Computed values

* nickel monosilicide in Pmmn, orthorhombic: BLYP volume 12.5 Å³/atom; vs measured: NiSi (Pnma): volume 12.09 Å³/atom (diffraction)
* ordered Cd0.5Zn0.5Te in R3m, rhombohedral: Stillinger-Weber (force field) volume 31.0 Å³/atom
* WIn3Al3O12 in R3, rhombohedral: PBEsol volume 11.0 Å³/atom
* CuCaP in P63/mmc, hexagonal: PBE volume 18.6 Å³/atom